First-principles data

| compound | symmetry | experiment | functional | volume [Å³ per atom] |
|---|---|---|---|---|
| brucite H2MgO2 | P-3m1 | volume 8.20 Å³/atom (diffraction) | SevenNet-l3i5+D3(BJ) (machine-learned potential) | 7.9 |
| SnSi₂CGe₂ | No. 44 | - | PBEsol | 19.1 |
| Sn₄Si₃GeO₁₆ | No. 71 | - | r²SCAN+rVV10 | 10.0 |
| TaSnS₄ | No. 10 | - | PBE+D3(BJ) | 21.3 |
| ScGaAs2 | P3m1 | - | PBE | 26.5 |
| InGa₂AlO₆ | No. 146 | - | PBEsol | 10.2 |
| r-boron nitride | - | BN (F-43m): volume 5.91 Å³/atom (diffraction) | LDA | 8.4 |
| Mg3FeSi2O8 | Pmc21 | - | PBEsol | 10.5 |
| BaLa2Cl8 | C2/m | - | AM05 | 27.1 |
| TiMo2 | Fmmm | - | PBE | 15.9 |
| AlInP₂ | No. 115 | - | GFN1-xTB (tight binding) | 23.8 |
| ScAl₃O₆ | No. 146 | - | PBEsol | 9.2 |
| AlNbO4 | Cmmm | - | MACE-MPA-0 (machine-learned potential) | 10.7 |
| half-Heusler TaFeSb | No. 216 | - | rSCAN | 17.2 |
| manganese phosphide | No. 62 | volume 12.34 Å³/atom (diffraction) | SevenNet-l3i5 (machine-learned potential) | 11.9 |
| RbCu₃S₂ | No. 12 | - | PBEsol | 18.0 |
| In₂Ga₂P₃As | No. 160 | - | PET-OMAD-S (machine-learned potential) | 23.4 |
| SnSiO₄ | No. 7 | - | PBEsol | 17.3 |
| alpha-cristobalite germanium dioxide | No. 92 | GeO2 (P42/mnm): volume 9.26 Å³/atom (diffraction) | PBEsol | 14.9 |
| GaAlAsSb | No. 8 | - | PET-OMat-S (machine-learned potential) | 26.7 |
| In2B3AlAs6 | Cm | - | optB88-vdW | 20.4 |
| Pb₃CdSn₂Se₆ | No. 65 | - | PET-OMat-S (machine-learned potential) | 28.3 |
| HfSnSiGeO₈ | No. 44 | - | MACE-MPA-0 (machine-learned potential) | 10.7 |
| ThRu₃B₂ | No. 191 | volume 13.54 Å³/atom (diffraction) | PBEsol | 13.2 |
| InGaPAs | No. 26 | - | LDA | 23.6 |
| Ag2Tl2AsCl | Pmn21 | - | SevenNet-0 (machine-learned potential) | 28.6 |
| AlInN2 | P4/mmm | - | PBEsol | 10.7 |
| InS | R3m | InS (Pnnm): volume 23.29 Å³/atom (diffraction) | PBE+D3(BJ) | 26.2 |
| MgZn₄S₃O₂ | No. 44 | - | r2SCAN | 16.3 |
| CdSnTe3 | R3m | - | PBE | 30.9 |
| Na₂LiCo₃O₆ | No. 12 | - | PBE | 9.2 |
| body-centered cubic lithium | - | volume 21.63 Å³/atom (293 K, diffraction) | LDA | 19.0 |